TiSi5N8 [R-3m]
functional: MACE-MPA-0 (machine-learned potential)
E_f: -1.0 eV per atom

MnFe₃ intermetallic [P4/mmm, No. 123], +2% biaxial strain in the (110) plane
functional: MEAM (force field)
average volume per atom: 12 Å³ per atom

Mn₃Fe₃Sn₂ intermetallic [P6̄m2, No. 187]
functional: AM05
density of states N(E) averaged over approximately EF ± 0.2 eV: 0.964 states/eV per atom
degree of spin polarisation around EF: 2.49 %
largest atomic spin magnetic moment: 2.077 μB

Na6 O8 Si1 W1 [P2, No. 3], +1% biaxial strain in the (100) plane, other dimensions held
functional: DFT (PBEsol)
calculated band gap: 3.0 eV

Cd4TeSSe2 [P3m1], +1.5% biaxial strain in the (0001) plane
functional: Stillinger-Weber (force field)
energy relative to the unstrained structure: 3.972 meV atom⁻¹
average in-plane normal stress (+ tensile, − compressive): 1.479 GPa

FeAl intermetallic [Pm3̄m, No. 221], +1% uniaxial strain along [001]
functional: DFT-LDA
density of states N(E) averaged over approximately EF ± 0.2 eV: 1.098 states/eV per atom
mean magnitude of the group velocity on the Fermi surface: 3.181 10⁵ m/s
degree of spin polarisation around EF: -65.38 %
largest atomic spin magnetic moment: 0.692 μB
expt.: unstrained FeAl (Pm-3m): ordered moment = 0 μB (for Fe)

YPb₂NbO₆ (yttrium lead niobium oxide) [P4/mmm, No. 123], on the lattice of ScPb2NbO6
functional: DFT (PBE)
calculated band gap: 0.7 eV

Sb3 Sc1 Se4 Te2 [R3m, No. 160], +1% biaxial strain in the (0001) plane
functional: PET-OMat-S+D3(BJ) (machine-learned potential)
energy relative to the unstrained structure: 1.242 meV atom⁻¹
average in-plane normal stress (+ tensile, − compressive): 0.717 GPa

Y₂Sc₂GaN₅ (yttrium scandium gallium nitride) [R3m, No. 160]
functional: WC
calculated minimum direct energy gap: 1.117 eV

Cs₂SnI₆ double perovskite
functional: DFT (PBEsol)
remark: doubtful
GH: 3.51 GPa
VRH Young's modulus: 9.55 GPa
elastic modulus C11: 12.71 GPa
elastic modulus C12: 10.84 GPa
elastic modulus C44: 7.77 GPa
Hill-averaged Poisson ratio: 0.361

Al1 B3 N4 [Imm2, No. 44], at 0.5 GPa
functional: PBE+D3(BJ)
longest center-to-vertex distance in the B coordination polyhedron: 1.568 Å
volume change: -1.690 %

SnSe (tin selenide), atomically thin sheet
functional: DFT (PBEsol)
electron affinity χ: 3.5 eV